Computed values

compound	symmetry	method	remark	result	experiment
TlPrAg2Te3	R3m	HSE06	4f levels left out	calculated energy band gap 0.9 eV	-
TaTe2	R3m	r2SCAN+rVV10	-	ρ 8.82 g/cm^3; formation energy with respect to competing phases 23 meV per atom; Fermi-level density of states 0.41 per eV per atom	TaTe2 (phase not stated): density 9.4 g/cm³ (monoclinic)
V3Co2P	Fd-3m	r²SCAN	-	net magnetic moment μ 0.8 μB/atom	-
Na2CdO2	C2/c	HSE06	-	calculated energy band gap 2.3 eV	-
Be2Os(CN)6	P-31m	r²SCAN	-	calculated smallest direct band-gap energy Eg,dir 3.43 eV	-
MnReF6	I4/m	r2SCAN+U	-	calculated energy band gap 2.6 eV	-
Cs2CdBr4	Ama2	r2SCAN+rVV10	-	average volume per atom 41 A^3/atom	Cs2CdBr4 (Pnma): volume 40.60 Å³/atom (diffraction)
Mn5Co2Ga	Pmn21	r²SCAN	-	net magnetic moment μ 0.0 μB/atom	-
K2AgCuF6	R3	r²SCAN	the magnetic order is undecided	net magnetic moment μ 0.2 μB/atom	-
Ti4Ta5C8O2	P-3m1	r2SCAN+rVV10	-	formation energy per atom -1.2 eV/atom	-
Li3Mn2BeP3	Cm	r2SCAN+rVV10	-	highest magnetic moment on any atom 3.71 μB; μ0M 0.00 T; min(E_non-FM) − EFM -565 meV per magnetic atom	-
olivine-type Mg2SiS4	Pnma	a fit to the RPA's screening (on r2SCAN's bands)	-	screening wave vector 1.26 Å⁻¹	-